First-principles data

ordered AlSe₀.₇₅S₀.₂₅ (space group P3m1), sulfur-site arsenic (As_S), substitution level 1/4 | SevenNet-l3i5+D3(BJ) (machine-learned potential) | energy of substitution 2.05 eV
ordered AlSe₀.₅S₀.₅ (space group P-6m2), sulfur-site phosphorus (P_S), substitution level 1/8 | PBEsol+D3(BJ) (remark: doubtful: it includes the strain energy of another functional's geometry) | energy of substitution 2.22 eV
cubic gallium monophosphide, (110) surface plane, 7.8-Å-thick slab | PBEsol+SOC | ionization energy 5.42 eV [measured: ionisation energy = 6.01 eV ((110) face)]
Bi₂Sb₂Se₃Te₃, tellurium-site chlorine (Cl_Te) (site 2 of 3) in a sheet, substitution level 1/6 | GGA-PBE (remark: doubtful) | work function 4.53 eV